Simulation summary

| formula | symmetry | functional | cell volume per atom [Å³ per atom] | experiment |
|---|---|---|---|---|
| orthorhombic Cs2Pd3Se4 | Fmmm, orthorhombic | r²SCAN+rVV10 | 28 | - |
| orthorhombic Hg4SeS3 | Pmn2_1, orthorhombic | DFT (r2SCAN) | 27 | - |
| tetragonal Y5AsS4 | I4/m, tetragonal | DFT (r2SCAN) | 22 | - |
| CuC4N2H4Cl2 | C2/m | r²SCAN+rVV10 | 11 | volume 11.75 Å³/atom (295 K, diffraction) |